First-principles data

1. EuAl2S4 (space group Fddd), temperature: 300: Boltzmann equation in r2SCAN mean fractional phonon linewidth at room temperature from r²SCAN Boltzmann transport calculations 1.66 %, off-diagonal fraction κ$_{OD}$/κ$_L$ at room temperature (BTE, r2SCAN) 13.85 %
2. GaZnAsS (space group R3m): HSE06 ω$_{max}$(Γ) in HSE06 without LO-TO splitting 310 cm-1, HSE06 differential Raman cross section per unit volume of the most intense peak between 150 and 450 cm⁻¹ 415.4 10⁻⁹ per cm and steradian, total Raman dS/dΩ (HSE06, non-LO modes, 150–450 cm⁻¹) 1175.9 10⁻⁹ per cm and steradian, area of the dominant Raman band in the 150–450 cm⁻¹ window normalised to the whole-spectrum area, from the HSE06 hybrid functional 34 %
3. 1T-NiLi$_2$O$_2$: Boltzmann equation in r2SCAN+U (remark: without scattering by spins) ratio of maximum to minimum directional lattice thermal conductivity at room temperature from the Boltzmann transport equation with r2SCAN+U 1.48, lattice thermal conductivity along the least conductive direction at room temperature (BTE, r2SCAN+U) 9.46 W/m-K, κ$_l$,avg (300 K, phonon BTE, r2SCAN+U) 12.47 W/m-K, average κ$_{lat}$ (r2SCAN+U, 300 K, grain size 50 nm) 7.2 W/m-K
4. Cd$_4$TeSe$_3$ (space group R3m): r2SCAN+rVV10 calculated direct gap E$_g$^dir 0.48 eV
5. Cu2BeGeTe4 (space group I-42m): r2SCAN+rVV10 shear modulus G 29 GPa, modulus of elasticity in tension 74 GPa
6. ZnBaO$_2$ (space group P3$_1$21), temperature: 300, carriers: electrons, doping: 19: r²SCAN AMSET-calculated n-type mobility at room temperature along the axis with the second-highest mobility 46 cm²/Vs, ratio of POP to total scattering rate for electrons in the pristine crystal at room temperature 92 %, polar optical phonon scattering rate of electrons in the pure crystal at room temperature 82.3 per ps, electron drift mobility μ computed using AMSET at a carrier density of 10¹⁹ cm⁻³ and 300 K 70 cm²/Vs, electrical conductivity σ calculated with AMSET for 10¹⁹ cm⁻³ electron doping at room temperature 113 S/cm, (S²σ)_max along the best-performing axis (n-type, T = 300 K, AMSET) 3.9 μW/(cm K²)
7. zinc-blende GeC (space group F-43m): r2SCAN, at 300 K with vibrations equilibrium volume at room temperature (r2SCAN + phonons) 12.01 Å^3/atom
8. CrGaSbO$_6$ (space group P4$_2$nm): r2SCAN+U cell volume per atom 10.3 Å^3/atom
9. heazlewoodite-type Ni$_3$Se$_2$: r²SCAN E$_f$ -0.29 eV/atom; vs measured: formation enthalpy = -179.5 kJ/mol (298.15 K, direct reaction calorimetry)
10. Mn$_2$Zr (space group P6$_3$/mmc): r²SCAN calculated density 6.68 g cm⁻³, formation energy ΔE$_{cp}$ relative to the most competing phases -69 meV atom⁻¹, cohesive energy per atom 4.21 eV/atom, electronic density of states at the Fermi level N(E$_F$) 0.49 per eV per atom
11. C15 V$_2$Ta (space group Fd-3m): r²SCAN K$_0$ 208 GPa; vs measured: bulk modulus = 194 GPa (resonant ultrasound spectroscopy)
12. HfAg$_4$Te$_4$ (space group I-42m): r2SCAN+rVV10 calculated band gap E$_g$ 0.72 eV